Q: What does PET-OMAD-S+D3(BJ) (machine-learned potential) give for As4S3O (P1)?
A: The mean atomic volume is 19.3 Å³/atom.

Q: What does HSE06 give for Bi1 Mn1 Rh1 (F-43m)?
A: The mean atomic volume is 20.6 Å³/atom.

Task: estimate the PBEsol result for Ga1 Nb1 Ti2 (Fm-3m).
Answer: mean atomic volume 15.9 Å³/atom

Q: What does LDA give for Ag4 Al1 In1 Pt2 (P-6m2)?
A: The mean atomic volume is 17.3 Å³/atom.

Task: estimate the LDA result for Al1 B1 Ga1 P3 (P3m1) (P = 8 GPa).
Answer: mean atomic volume 16.0 Å³/atom

Task: estimate the optB88-vdW result for Fe2 Mg2 Y1 (I4/mmm).
Answer: mean atomic volume 18.9 Å³/atom

Q: What does HSE06+D3 give for In1 S4 Sb1 (P2/m)?
A: The mean atomic volume is 23.3 Å³/atom.

Task: estimate the PBEsol result for antiperovskite Ni3ZnC ((001) biaxial strain, ε = +0.8%).
Answer: mean atomic volume 10.4 Å³/atom

Q: What does PET-MAD-S 1.6+D3(BJ) (machine-learned potential) give for Ga8TeSe7 (P3m1)?
A: The mean atomic volume is 25.1 Å³/atom.

Task: estimate the SCAN result for As1 Be1 Na1 (P6_3/mmc).
Answer: mean atomic volume 18.7 Å³/atom
As measured, As1 Be1 Na1 (P63/mmc) has a volume of 18.85 Å³/atom (diffraction).

Task: estimate the HSE06 result for ordered Ta0.75Nb0.25Rh (I4/mmm).
Answer: mean atomic volume 15.5 Å³/atom

Q: What does r2SCAN give for In4BSb5 (Imm2)?
A: The mean atomic volume is 31.2 Å³/atom.

Task: estimate the rVV10 result for copper(I) dicyanamide (CuC2N3) (Cmcm) ((001) biaxial strain, ε = +1%).
Answer: mean atomic volume 13.7 Å³/atom

Q: What does PBEsol give for DySc4 (I4/mmm)?
A: The mean atomic volume is 24.5 Å³/atom.

Task: estimate the PBEsol result for C2 N1 V1 W2 (Amm2).
Answer: mean atomic volume 9.7 Å³/atom

Task: estimate the PBEsol result for Ta2PtAl3 (R-3m).
Answer: mean atomic volume 15.3 Å³/atom